Benchmark for TeO2 (Pbca)

Volume: lab: 15.36 Å³/atom (diffraction) | calculated: HSE06+D3 14.32 Å³/atom
Band gap: lab: 3.7 eV (optical gap, optical absorption) | calculated: HSE06+D3 3.42 eV
Formation energy: lab: -323 kJ/mol, or -1.12 eV/atom (formation enthalpy, orthorhombic); -77.1 kcal/mol, or -1.11 eV/atom (formation enthalpy, tellurite); -320.7 kJ/mol, or -1.108 eV/atom (formation enthalpy, powder, 298.15 K, acid-solution calorimetry in 5 N HCl) | calculated: HSE06+D3 -0.92 eV/atom